DFT results

Formula  Symmetry  System  measured  Method  Remark  Volume [Å³/atom]
In7AlAs8  P-42m  -  -  PBE  -  28.8
LiInO2  No. 194  P = 4 GPa  -  WC  -  13.3
NaCl-type ScS  -  (001) in-plane biaxial strain of -1%  unstrained ScS (Fm-3m): volume = 17.23 Å³/atom (diffraction)  r2SCAN  -  17.5
ordered Ga0.5In1.5O3  No. 8  -  -  MACE-MPA-0 (machine-learned potential)  -  13.0
ordered Sn0.1Si0.4Ge0.5  No. 8  -3% strain applied along the [001] axis  -  PBEsol  -  22.1
CuAl3  No. 166  -  -  EAM (force field)  -  15.5
Al2AgCu  No. 187  -  -  PET-OMat-S (machine-learned potential)  -  15.2
ErAs  No. 225  -  volume = 23.54 Å³/atom (diffraction)  PET-OMat-S (machine-learned potential)  not the ground state  24.0
breathing pyrochlore CuGaCr4S8  -  -1% strain applied along the [111] axis  -  MACE-MPA-0 (machine-learned potential)  -  17.7
CuZr  No. 221  -0.8% strain applied along the [110] axis  -  PBEsol  -  16.7
KAg2Cl3  No. 71  -  -  SevenNet-l3i5 (machine-learned potential)  -  25.1
ZnTe  P63mc  started as P63mc (form 2)  ZnTe (F-43m): volume = 28.08 Å³/atom (diffraction)  AM05  -  28.1